First-principles data

| compound | space group | case | method | remark | ω_max(Γ) [cm⁻¹] | experiment |
|---|---|---|---|---|---|---|
| AlBN2 | R3m, rhombohedral | - | r²SCAN | without LO-TO splitting | 1025 | - |
| CdP2 (cadmium diphosphide) | Pna2_1, orthorhombic | -1.5% uniaxial strain along [010], other dimensions held | r²SCAN | without LO-TO splitting | 469 | unstrained CdP2 (P43212): highest zone-centre phonon 465.7 cm⁻¹ (single crystal, infrared reflectance) |
| CuIrLaCa | Amm2, orthorhombic | - | vdW-DF-C09 | without LO-TO splitting | 203 | - |
| KAuF6 (potassium hexafluoroaurate) | R-3, rhombohedral | - | GGA-PBEsol | without LO-TO splitting | 615 | - |
| AlGa2BP4 | P3m1, trigonal | -1.5% biaxial strain in the (10-10) plane | r²SCAN | without LO-TO splitting | 714 | - |
| NiTa2 | P4/nmm, tetragonal | - | r²SCAN | without LO-TO splitting | 216 | - |
| RbIBr2 (rubidium dibromoiodide) | R-3m, rhombohedral | - | r²SCAN | without LO-TO splitting | 163 | - |
| ordered Ba0.5Sr0.5Te | P4/mmm, tetragonal | at 3 GPa | r²SCAN | without LO-TO splitting | 138 | - |